With DFT (PBEsol), we obtain for half-Heusler LiMgN a D_calc of 2.456 g/cm^3, an avg. NN distance r_NN of 2.150 Å, a lattice parameter a of 4.965 Å and a ⟨d⟩ from the N site to its 8 NNs of 2.150 Å. As measured, it has a = 4.97 Å (filled zincblende). As measured, LiMgN (antifluorite type) has a density of 2.41 g/cm³.
Calculations on YRh₂Si₂ (I4/mmm, tetragonal) with DFT (PBEsol) yield a D_calc of 7.296 g/cm^3, an avg. NN distance r_NN of 2.517 Å, a lattice parameter a of 4.013 Å, a unit-cell edge length c of 9.917 Å and a ⟨d⟩ from the Rh site to its 4 NNs of 2.375 Å. When YRh2Si2 (I4/mmm) is measured, a = 4.018, c = 9.897 Å (powder, X-ray diffraction).
Calculations on W₃Ag (Pm-3m, cubic) with DFT (PBEsol) yield a D_calc of 17.51 g/cm^3, an avg. NN distance r_NN of 2.807 Å, a lattice parameter a of 3.969 Å and a ⟨d⟩ from the W site to its 12 NNs of 2.807 Å.
Calculations on CsAu (Pm-3m, cubic) (ε_biax = -1.2% in the (110) plane) with DFT (PBEsol) yield a D_calc of 7.794 g/cm^3, an avg. NN distance r_NN of 3.550 Å, a minimum distance from Au to its nearest neighbors of 3.550 Å, a d_max from Au to its first coordination shell of 3.598 Å and an ε_zz (z normal to the (110) plane) of 0.753 %. Experiment gives unstrained CsAu (CsCl type, Pm-3m) a density of 7.065 g/cm³.
Calculations on CaNi₂Si₂ (I4/mmm, tetragonal) with DFT (PBEsol) yield a D_calc of 4.754 g/cm^3, an avg. NN distance r_NN of 2.438 Å, a lattice parameter a of 3.948 Å, a unit-cell edge length c of 9.577 Å and a ⟨d⟩ from the Ca site to its 16 NNs of 3.080 Å. Experiment gives it a = 3.987, c = 9.672 Å (diffraction).
With DFT (PBEsol), we obtain for zinc-blende InP (F-43m, cubic) (+0.75% [001] uniaxial strain) a D_calc of 4.755 g/cm^3, an avg. NN distance r_NN of 2.548 Å, a minimum distance from In to its nearest neighbors of 2.548 Å, a d_max from In to its first coordination shell of 2.548 Å and a mean strain normal to the load axis of -0.264 %. In experiments on unstrained InP (F-43m), the density is 4.79 g/cm³ (theoretical density).
With DFT (PBEsol), we obtain for C (Fd-3m, cubic) (ε_biax = +1% in the (001) plane) a D_calc of 3.486 g/cm^3, an avg. NN distance r_NN of 1.549 Å, a minimum distance from C to its nearest neighbors of 1.549 Å, a d_max from C to its first coordination shell of 1.549 Å and an ε_zz (z normal to the (001) plane) of -0.263 %. In the lab, unstrained C (diamond, Fd-3m) shows a density of 3.52 g/cm³ (CVD).
Calculations on Pt4Te3S (I-42m) with DFT (PBEsol) (remark: doubtful) yield a D_calc of 10.36 g/cm^3 and a unit-cell edge length c of 13.32 Å.